First-principles data

Calculations on tetragonal Pb3Mn2O7 in I4/mmm, No. 139 with PBE+U yield a volume of 13.2 Å3/atom.
With PET-OMat-S (machine-learned potential), we obtain for monoclinic SnGe2Si3N8 in Pm, No. 6 ([001] axis strained uniaxially by +2%) a volume of 12.3 Å3/atom.
With rVV10, we obtain for trigonal TiMoS2Se2 in P3m1, No. 156 (+1.5% (0001) biaxial strain) a volume of 21.0 Å3/atom.
Calculations on tetragonal SmPtSi3 in I4mm, No. 107 (-0.5% (001) biaxial strain) with DFT (PBE) yield a volume of 17.9 Å3/atom.
With PET-OMAD-S (machine-learned potential), we obtain for tetragonal SrCo2Ge2 in I4/mmm, No. 139 a volume of 16.9 Å3/atom.
Calculations on orthorhombic Fe2Ga in Cmmm, No. 65 with MACE-MPA-0 (machine-learned potential) yield a volume of 12.9 Å3/atom.
Calculations on GaAlAsBi in Pmm2 (+2% uniaxial strain along [001]) with PET-OMAD-S (machine-learned potential) yield a volume of 27.2 Å3/atom.
Calculations on hexagonal PrRu3B2 in P6/mmm, No. 191 with DFT (PBEsol) yield a volume of 12.8 Å3/atom. Measurements on it find a volume of 13.32 Å³/atom (diffraction).
With DFT-LDA, we obtain for orthorhombic ordered W0.5Mo0.5O2 in Cmmm, No. 65 a volume of 10.7 Å3/atom.
Calculations on cubic molybdenum phosphide in Fm-3m, No. 225 with vdW-DF-cx yield a volume of 14.9 Å3/atom. Experimentally, MoP (P-6m2) has a volume of 14.35 Å³/atom (diffraction).
Calculations on fluorite-type nickel disilicide (-1% (111) biaxial strain) with SevenNet-l3i5 (machine-learned potential) yield a volume of 13.3 Å3/atom. Experimentally, unstrained NiSi2 (Fm-3m) has a volume of 13.17 Å³/atom (diffraction).
With DFT-LDA, we obtain for monoclinic Al4PAs2Sb in Pm, No. 6 a volume of 23.1 Å3/atom.
With PET-OMAD-S (machine-learned potential), we obtain for α-Ta5Si3 in I4/mcm a volume of 15.6 Å3/atom. Experiment gives it a volume of 15.76 Å³/atom (diffraction).
Calculations on monoclinic Rb3Ge3Br2ClI6 in Cm, No. 8 (+0.75% (001) biaxial strain) with MACE-MPA-0+D3(BJ) (machine-learned potential) yield a volume of 39.3 Å3/atom.
With PBE+D3(BJ), we obtain for trigonal Hf2TaS3Se3 in P3m1, No. 156 a volume of 21.8 Å3/atom.
With DFT (PBEsol), we obtain for monoclinic GaAl2BP4 in Cm, No. 8 a volume of 18.0 Å3/atom.
Calculations on rhombohedral CaPdF6 in R-3, No. 148 (-1% (0001) biaxial strain) with DFT (PBEsol) yield a volume of 14.1 Å3/atom. Measurements on unstrained CaPdF6 (R-3) find a volume of 14.18 Å³/atom (diffraction).
Calculations on rhombohedral Li2BiNbO6 in R-3, No. 148 with DFT (PBEsol) yield a volume of 11.2 Å3/atom.
Calculations on Eu4PtGa12 in Im-3m with PBE+U yield a volume of 20.8 Å3/atom.
Calculations on trigonal germanium carbide in P3m1, No. 156 (-3% (0001) biaxial strain) with MACE-MPA-0 (machine-learned potential) yield a volume of 11.8 Å3/atom.
Calculations on tetragonal Ga3Sb2As in I-4m2, No. 119 with SevenNet-l3i5 (machine-learned potential) yield a volume of 27.4 Å3/atom.
Calculations on HfSiO4 in F-43m with DFT (PBE) yield a volume of 23.5 Å3/atom. Experimentally, HfSiO4 (I41/amd) has a volume of 10.73 Å³/atom (diffraction).
Calculations on monoclinic SnCSi2O8 in C2, No. 5 (at a pressure of 6 GPa) with DFT (PBE) yield a volume of 11.2 Å3/atom.
With EAM (force field), we obtain for tetragonal FeCo6Pt in P4/mmm, No. 123 a volume of 11.5 Å3/atom.
Calculations on orthorhombic Cs2Pb2Cl3Br3 in Pmm2, No. 25 with PET-MAD-S 1.6+D3(BJ) (machine-learned potential) yield a volume of 38.6 Å3/atom.
Calculations on SnSiC2 in P3m1 (P3m1 order with 25% unlike pairs) with PET-MAD-S 1.6 (machine-learned potential) yield a volume of 13.2 Å3/atom.
With GFN1-xTB (tight binding), we obtain for orthorhombic GeSi11 in Pmm2, No. 25 a volume of 22.2 Å3/atom.
With r2SCAN meta-GGA, we obtain for ZnHgSTe in Pmm2 a volume of 26.9 Å3/atom.
Calculations on wurtzite aluminum phosphide in P63mc, No. 186 with DFT (PBEsol) yield a volume of 20.5 Å3/atom.
Calculations on tetragonal Pb2CuCdO4 in P4/mmm, No. 123 (at a pressure of 3 GPa) with DFT-LDA yield a volume of 15.1 Å3/atom.
Calculations on tetragonal Eu2CoAu8 in P4/mmm, No. 123 with PBE+U yield a volume of 22.5 Å3/atom.
With DFT (PBEsol), we obtain for hexagonal Ti2SiPb in P-6m2, No. 187 (-1% (0001) biaxial strain) a volume of 19.0 Å3/atom.